Simulation summary

Calculations on CeNi (space group Cmcm) with PET-OMat-S (machine-learned potential) yield a volume of 20 Å3/atom.
Calculations on Na3Mn2BiO6 (space group C2/m) with PBEsol yield a volume of 12 Å3/atom.
Calculations on Si5S6 (space group C2/m) (-1.6% uniaxial strain along [100]) with r2SCAN yield a volume of 18 Å3/atom.
Calculations on Pd4Cu3Ga (space group Cmmm) (Cmmm-ordered, unlike-pair fraction 42%) with PBEsol yield a volume of 13 Å3/atom.
With PBEsol, we obtain for VSn2 (space group Fddd) a volume of 20 Å3/atom. When it is measured, the volume is 20.24 Å³/atom (diffraction).
With PBEsol, we obtain for SmMn2Ga2 (space group I4/mmm) (remark: not the ground state) a volume of 18 Å3/atom.
With WC, we obtain for CoNiP (space group P4/nmm) (+3% (100) biaxial strain) a volume of 11 Å3/atom.
With PBEsol, we obtain for MoFe2B4 (space group Immm) (-2% (001) biaxial strain) a volume of 8 Å3/atom. When unstrained MoFe2B4 (Immm) is measured, the volume is 8.47 Å³/atom (diffraction).
With r2SCAN, we obtain for Ni3Au2AgGa2 (space group Amm2) a volume of 14 Å3/atom.
Calculations on CrPd2O6 (space group C2/m) (↑↓↑↓ spin stacking of (001) planes) with r2SCAN+rVV10 yield a volume of 11 Å3/atom.
With HSE06, we obtain for wolframite InTaO4 (+1% (001) biaxial strain) a volume of 12 Å3/atom. Measurements on unstrained InTaO4 (P2/c) find a volume of 11.98 Å³/atom (diffraction).
With PBEsol, we obtain for K2ZrPoO6 (space group P4/mmm) (P4/mmm-ordered, unlike-pair fraction 33%) a volume of 14 Å3/atom.
With PBEsol, we obtain for In2Ga4AlSb7 (space group R3m) a volume of 30 Å3/atom.
Calculations on CsAgCdTe2 (space group I-4m2) with r2SCAN yield a volume of 34 Å3/atom.
With rigid-ion Morse (force field), we obtain for Al4SiO8 (space group C2/m) (-3.6% (001) biaxial strain) a volume of 9 Å3/atom.
With PET-OMat-S (machine-learned potential), we obtain for MgCdHgS3 (space group C222) a volume of 25 Å3/atom.
With PBEsol, we obtain for TiMnO4 (space group P21/c) a volume of 10 Å3/atom.
With LAK, we obtain for NaIn2Br3 (space group Immm) a volume of 35 Å3/atom.
With r2SCAN, we obtain for Be6CdHgSe8 (space group F-43m) a volume of 20 Å3/atom.
With SOGGA11, we obtain for TiTaMoCo (space group Imm2) a volume of 16 Å3/atom.
With r2SCAN, we obtain for Pb2SnZnTe4 (space group Pm) a volume of 39 Å3/atom.
With MACE-MPA-0 (machine-learned potential), we obtain for Co3Pd2Si5 (space group C2/m) a volume of 13 Å3/atom.
Calculations on C14H12N2O4 (space group P-1) (P = 1.5 GPa) with LDA (remark: doubtful: it relaxed to a cell whose proportions differ from the given one's by over 8%) yield a volume of 8 Å3/atom. Experimentally, C14H12N2O4 (P-1) at ambient pressure has a volume of 9.71 Å³/atom (173 K, diffraction).
With PET-OMat-S+D3(BJ) (machine-learned potential), we obtain for Ga5NPAs3 (space group Cm) (P = 2 GPa) a volume of 19 Å3/atom.
Calculations on ZrTa3Pt2Ge4 (space group P1) (P1 order with 50% unlike pairs) with PET-OMAD-S (machine-learned potential) yield a volume of 17 Å3/atom.
Calculations on Y4AsP2Se (space group P2/m) with PET-MAD-S 1.6 (machine-learned potential) yield a volume of 24 Å3/atom.
With PET-OMat-S (machine-learned potential), we obtain for ScTiCu4 (space group P4/mmm) a volume of 14 Å3/atom.
With MACE-MPA-0 (machine-learned potential), we obtain for Ni3In2 (space group P-3m1) a volume of 16 Å3/atom.
With rVV10, we obtain for C18H8N4O2 (space group C2/m) (at 2 GPa) a volume of 9 Å3/atom. Experimentally, C18H8N4O2 (C2/m) at ambient pressure has a volume of 10.04 Å³/atom (296 K, diffraction).
Calculations on InGaAl5P7 (space group R3m) (-1% (0001) biaxial strain) with PBEsol yield a volume of 21 Å3/atom.
Calculations on BaYAs (space group I4/mmm) with r2SCAN yield a volume of 31 Å3/atom.
With PBEsol, we obtain for PbGe2Si5 (space group Pmm2) (at 2 GPa) a volume of 22 Å3/atom.